Y2AlSi2 (Immm): calculated and measured properties

Volume: measured: 20.17 Å³/atom (diffraction) | calculated: HSE06 hybrid DFT 20.24 Å³/atom; AM05 19.79 Å³/atom; DFT-LDA 19.3 Å³/atom; HSE12s 20.26 Å³/atom; OFR2 20.04 Å³/atom; GGA-PBEsol 19.84 Å³/atom; vdW-DF3-opt1 20.02 Å³/atom; MACE-MPA-0 (machine-learned potential) 20.39 Å³/atom; r2SCAN meta-GGA 20.36 Å³/atom; PET-MAD-S 1.6 (machine-learned potential) 20.29 Å³/atom; r2SCAN+SOC 20.36 Å³/atom; PET-OMat-S (machine-learned potential) 20.44 Å³/atom; HISS 20.12 Å³/atom; GGA-PBE 20.43 Å³/atom